DFT results

Calculations on tetragonal zircon bismuth vanadium tetraoxide (space group I4₁/amd) (+3% [001] uniaxial strain) with PET-OMAD-S (machine-learned potential) yield a volume of 14.3 Å³/atom. Experimentally, unstrained BiVO4 (I41/amd) has a volume of 14.63 Å³/atom (diffraction).
With HSE, we obtain for SrNbNO₂ (space group I4cm) (+0.5% [110] uniaxial strain) (remark: without LO-TO splitting) a highest zone-center phonon frequency of 961 cm-1.
With LDA, we obtain for AgIn₂PS₂ (space group I4̄m2) a volume of 24.0 Å³/atom.
Calculations on quaternary Heusler CrFeCoGa (space group F4̄3m) with GGA-PBEsol yield a net magnetic moment of 0.50 μB/atom. Experimentally, it has a saturation moment per atom of 0.5175 μB (cubic quaternary Heusler, LiMgPdSn type, 8 K, magnetisation isotherm).
Calculations on Bi3SbS3Te3 (space group Pm) with HSE06+D3(BJ) yield a calculated smallest direct gap of 0.828 eV.
With HSE, we obtain for Sc2HfC2 (space group Immm) a density of states within about 0.4 eV of the Fermi level of 0.209 states/eV per atom.
With AM05, we obtain for TaSi (space group Cmcm) a density of states within about 0.2 eV of the Fermi level of 0.521 states/eV per atom and a mean Fermi velocity of 5.443 10⁵ m/s.
With GGA-PBEsol, we obtain for GaAl₃N₂P₂ (space group P3m1) (+3% biaxial strain parallel to (0001)) a volume of 15.9 Å³/atom.
Calculations on β-gold monoselenide (uniaxial strain ∥ [001]: +1.5%, transverse dimensions constant) with r2SCAN+D3(BJ) yield a lowest optical phonon at the zone centre (negative if imaginary) of 53.10 cm⁻¹.
With WC, we obtain for GeHf₂SiSb₂ (space group P4̄m2) a density of states within about 0.2 eV of the Fermi level of 0.340 states/eV per atom.
With r²SCAN, we obtain for ZrAl3 (space group Pm-3m) (at 12 GPa) a lowest optical phonon at the zone centre (negative if imaginary) of 252.3 cm⁻¹.
Calculations on ZrMnCoGe (space group F4̄3m) (+3% biaxial strain parallel to (001)) with B3LYP+SOC yield a calculated band gap of 1.16 eV.
With PET-OMat-S+D3(BJ) (machine-learned potential), we obtain for La5NaS8 (space group I-4) a lowest optical phonon at the zone centre (negative if imaginary) of 85.47 cm⁻¹.
With r²SCAN, we obtain for plumbous oxide (PbO) (space group P6₃/mmc) a lowest optical phonon at the zone centre (negative if imaginary) of -162.8 cm⁻¹.
Calculations on Ti₆Nb₃NiPd₂ (space group Cmmm) with MACE-MPA-0 (machine-learned potential) yield a transverse speed of sound in a polycrystal of 2.261 km/s and an elastic Debye temperature of 299.4 K.
Calculations on MgZrTeO₆ (space group P312) with PET-MAD-S 1.6+D3(BJ) (machine-learned potential) yield a volume of 11.9 Å³/atom.
With r²SCAN, we obtain for LuScN₂ (space group C2/m) a formation energy of -2.11 eV/atom.
With r²SCAN, we obtain for SnSi₃Ge₆ (space group Cm) (sheared by +2.25% between the [010] and [100] axes) a calculated band gap of 0.46 eV.
Calculations on TiNbRuAl5 (space group P4/mmm) with BEEF-vdW yield a calculated band gap of 0.00 eV.
With r²SCAN, we obtain for HfGe₄SiN₈ (space group R3m) (remark: without LO-TO splitting) a highest zone-center phonon frequency of 886 cm-1.
With optB86b-vdW, we obtain for Co4N (space group Pm-3m) a volume of 10.1 Å³/atom.
Calculations on Cd2Be4S5Se (space group R3m) with HSE (remark: without LO-TO splitting) yield a highest zone-center phonon frequency of 653 cm-1.
Calculations on InGaTe₂ (space group P4/mmm) (pressure: 1.5 GPa) with r2SCAN+rVV10 (remark: doubtful) yield a density of states within about 0.2 eV of the Fermi level of 0.421 states/eV per atom and a mean Fermi velocity of 8.237 10⁵ m/s.
Calculations on trigold nitride (Au₃N) (space group Pm3̄m) with LDA (remark: doubtful: the gap is so narrow that the bands may be inverted) yield a hole mass (harmonic mean over directions) of 0.126 m_e.